First-principles data

| Crystal | Space group | Case | Theory | Remark | Result | experimental value |
|---|---|---|---|---|---|---|
| ordered InSbP0.5As1.5 | Pmm2, #25 | under +3.38% shear between [010] and [001] | DFT-r2SCAN | doubtful | DOS near EF (about ±0.2 eV) 0.224 states/eV per atom | - |
| Pt3NiTi2Si2 | Pm | - | DFT-r2SCAN | - | DOS near EF (about ±0.2 eV) 0.623 states/eV per atom | - |
| PtSe4Ta | P2/m, #10 | - | r2SCAN+D3(BJ) | - | DOS near EF (about ±0.2 eV) 0.511 states/eV per atom | - |
| Ge2Ni3PtSi2 | Pm, #6 | +1.5% biaxial strain parallel to (001) | RPBE | - | DOS near EF (about ±0.2 eV) 0.287 states/eV per atom | - |
| BiSbTe3 | Immm, #71 | - | MS2 | - | DOS near EF (about ±0.2 eV) 0.652 states/eV per atom | - |
| BiGa2In2P3 | Cm, #8 | - | PBE+D3 | doubtful | DOS near EF (about ±0.2 eV) 0.078 states/eV per atom | - |
| Al | Fm-3m, #225 | - | DFT-PBEsol | - | DOS near EF (about ±0.2 eV) 0.384 states/eV per atom; average electron speed at the Fermi level 14.93 10⁵ m/s; modulus of rigidity (Hill average) 35.11 GPa; E_Hill 92.31 GPa; elastic constant C11 122.2 GPa; elastic constant C12 63.29 GPa | shear modulus 26.1 GPa (293 K), Young's modulus 70.6 GPa, C11 105.6 GPa (single crystal, 298 K), C12 61 GPa (face-centred cubic, literature experiment) |
| AgNaSc2Se2Te2 | P4/mmm, #123 | - | LAK | - | DOS near EF (about ±0.2 eV) 0.221 states/eV per atom | - |
| CCd2 | Fm-3m, #225 | - | DFT-r2SCAN | - | DOS near EF (about ±0.2 eV) 0.098 states/eV per atom; modulus of rigidity (Hill average) 38.74 GPa; E_Hill 102.6 GPa; elastic constant C11 193.6 GPa; elastic constant C12 49.11 GPa; elastic constant C44 24.85 GPa | - |
| Nb2AlC MAX phase | P63/mmc | - | DFT-PBEsol | - | DOS near EF (about ±0.2 eV) 0.407 states/eV per atom | - |
| ZrTi2O | Cmmm | +3.6% shear strain between [001] and [100] | DFT-PBE | - | DOS near EF (about ±0.2 eV) 0.742 states/eV per atom; elastic strain energy 3.240 meV per atom; shear stress σs 1.797 GPa | - |
| NaGaSSe | - | sheet | r2SCAN+D4 | - | DOS near EF (about ±0.2 eV) 1.226 states/eV per atom | - |
| C3Pt2Si3Sn2 | P3m1, #156 | +2.4% biaxial strain parallel to (11-20) | rVV10 | - | DOS near EF (about ±0.2 eV) 0.304 states/eV per atom; elastic strain energy 13.60 meV per atom; average in-plane stress (tensile positive) 5.753 GPa | - |
| N2SnZn | P-6m2, #187 | - | LDA (VWN) | - | DOS near EF (about ±0.2 eV) 0.268 states/eV per atom | - |
| O4TiV | Cmmm, #65 | ε_[001] = -3%, uniaxial | DFT-PBE | - | DOS near EF (about ±0.2 eV) 0.434 states/eV per atom; spin polarization around the Fermi energy 96.25 %; largest single-site spin moment (m_max) 0.754 Bohr magnetons; elastic strain energy 11.77 meV per atom; uniaxial stress σ (positive in tension) -12.31 GPa | - |
| C49 Si2Ti | Cmcm, #63 | - | DFT-PBEsol | - | DOS near EF (about ±0.2 eV) 0.263 states/eV per atom; direction-averaged Drude plasma frequency 3.373 eV; direction-averaged resistivity scaling figure of merit (ρ0λ) 21.23 10⁻¹⁶ Ω m²; relative energy vs. the Fddd polymorph -1.96 meV per atom | Si2Ti (Fddd): plasma energy 4.2 eV (optical) |
| AgIn | P-6m2 | - | DFT-PBEsol | - | DOS near EF (about ±0.2 eV) 0.283 states/eV per atom | - |
| Zr2Ti3N5 | I4/mmm | +1.5% biaxial strain in the (001) plane | revPBE | - | DOS near EF (about ±0.2 eV) 0.433 states/eV per atom | - |
| InK2Tl | F-43m, #216 | ε_[110] = -2.4%, uniaxial | TPSS | - | DOS near EF (about ±0.2 eV) 0.246 states/eV per atom; average electron speed at the Fermi level 5.455 10⁵ m/s | - |
| Cu5Ni | C2/m, #12 | -2.25% biaxial strain parallel to (001) | DFT (LDA) | - | DOS near EF (about ±0.2 eV) 0.388 states/eV per atom; elastic strain energy 13.65 meV per atom; average in-plane stress (tensile positive) -9.452 GPa | - |
| InAuSb2 | P3m1 | - | DFT-PBEsol | - | DOS near EF (about ±0.2 eV) 0.530 states/eV per atom; average electron speed at the Fermi level 6.540 10⁵ m/s | - |
| L11 CoPt | - | - | DFT (LDA) | - | DOS near EF (about ±0.2 eV) 1.064 states/eV per atom; average electron speed at the Fermi level 3.952 10⁵ m/s; spin polarization around the Fermi energy -61.33 %; largest single-site spin moment (m_max) 1.819 Bohr magnetons | CoPt (CuAuI type, P4/mmm): ordered moment 1.6 μB (for Co, atomically ordered) |
| GeTiW | P-62m, #189 | +0.5% biaxial strain parallel to (11-20) | revPBE | - | DOS near EF (about ±0.2 eV) 0.864 states/eV per atom | - |
| N2TiW | P-6m2, #187 | at the lattice parameters of HfWN2 | BLYP+SOC | - | DOS near EF (about ±0.2 eV) 0.161 states/eV per atom; average electron speed at the Fermi level 1.992 10⁵ m/s | - |